Calculated properties

| compound | symmetry | system | method | result | experiment |
|---|---|---|---|---|---|
| As4 Mg1 O8 | P-1 | - | HSE06 hybrid DFT | calculated Eg (direct) 2.891 eV; median of the energy distribution of optical transitions 8.876 eV | - |
| TiSiC2 | P63mc | -0.75% uniaxial strain along [11-20] | HSE03 | calculated Eg (direct) 1.803 eV | - |
| C7H4I2O | P2_1 | - | r2SCAN+rVV10 | calculated Eg (direct) 2.413 eV | - |
| orthorhombic perovskite YScO3 | - | uniaxial strain ∥ [100]: +1% | HSE06 hybrid DFT | calculated Eg (direct) 6.275 eV; median of the energy distribution of optical transitions 10.22 eV | - |
| C3 S8 | P-1 | external pressure of 1 GPa | HSE06+D3(BJ) | calculated Eg (direct) 2.505 eV | - |
| AlPO2Se2 | P1 | - | r2SCAN meta-GGA | calculated Eg (direct) 3.220 eV | - |
| Au2 Ba1 Hf1 S4 | I222 | - | HSE06 hybrid DFT | calculated Eg (direct) 2.527 eV | - |
| C8H6IN | P-1 | - | r2SCANh | calculated Eg (direct) 4.102 eV | - |
| monoclinic wolframite ScNbO4 | - | - | evGW@r2SCAN | calculated Eg (direct) 6.045 eV | optical gap 4.8 eV (from a fit with excitons, not a Tauc plot, at room temperature, by diffuse reflectance, on a powder) |
| Cu2 Na1 Se4 V1 | P-42m | - | DFT-LDA | calculated Eg (direct) 0.814 eV | - |
| Br2 Cd1 | I-42d | - | GW (G0W0@r2SCAN) | calculated Eg (direct) 4.809 eV | Br2 Cd1 (R-3m): band gap 4.5 eV |
| cubic CaF2 | - | biaxially strained by +3% in the (110) plane | r2SCAN meta-GGA | calculated Eg (direct) 7.972 eV | unstrained CaF2 (fluorite, Fm-3m): smallest direct gap 11.7 eV (single crystal, Γ15-Γ1 interband transition, above exciton peak, reflection spectra) |